GGA-PBEsol run on La1 Lu1 P2 (P4/mmm, tetragonal) finished: elastic constant C33 = 201.9 GPa, elastic constant C44 = 40.32 GPa, Poisson's ratio (Hill average) = 0.231, longitudinal speed of sound in a polycrystal = 4.857 km/s, transverse speed of sound in a polycrystal = 2.874 km/s, elastic Debye temperature = 330.1 K
r²SCAN+D3(BJ) run on C1 Nb2 Se2 (R-3m, rhombohedral), starting from the R-3m structure finished: formation energy = -0.93 eV/atom
r²SCAN run on moissanite-6H (SiC) finished: volume = 10.3 Å³/atom; vs observed: volume 10.36 Å³/atom (6-layer polytype, diffraction)
r²SCAN run on Co3 Mo1 W2 (Pmm2, orthorhombic), (010)-plane biaxial strain: -2.4% finished: density of states within about 0.2 eV of the Fermi level = 1.065 states/eV per atom, energy relative to the unstrained cell = 11.93 meV/atom, mean in-plane stress, positive in tension = -6.495 GPa
r²SCAN run on CrCoPt2 (P4/mmm), +4.5% biaxial strain in the (001) plane, other dimensions held finished: calculated band gap = 0.00 eV
r²SCAN run on Nb2 Rb3 S11 (C2/c, monoclinic), cell parameters taken from K3Nb2S11 (remark: doubtful: the differences between the cells may be largely numerical noise or rounding) finished: mean electron effective mass = 3.54 m_e
r²SCAN+D3(BJ) run on Ca1 Mg1 O10 Ti4 (Amm2, orthorhombic), uniaxially strained by +1% along [001], zero transverse strain finished: calculated band gap = 3.19 eV
HSE run on Cd3Zn3S2Se4 (Pm), -0.8% biaxial strain in the (001) plane finished: calculated band gap = 1.75 eV
GFN1-xTB (tight binding) run on C3 Ge7 Si6 (R3m, rhombohedral), under an applied pressure of 12 GPa finished: density of states within about 0.4 eV of the Fermi level = 0.138 states/eV per atom
LDA run on HfZr3Co4Ni4In4 (P-43m) finished: density of states within about 0.4 eV of the Fermi level = 0.868 states/eV per atom, spin polarisation near the Fermi level = -7.06 %, largest spin moment on one atom = 0.467 μB
r²SCAN run on TaWMo2C4 (P3m1), at 3 GPa finished: lattice constant a = 2.936 Å, lattice constant c = 11.34 Å, density = 11.86 g/cm³, mean distance to the nearest neighbour = 2.193 Å, shortest distance from W to its first shell of neighbours = 2.178 Å, longest distance from W to its first shell of neighbours = 2.211 Å
GGA-PBEsol run on Ca1 O8 Sr1 W2 (I-4, tetragonal) (remark: doubtful) finished: mean electron effective mass = 3.41 m_e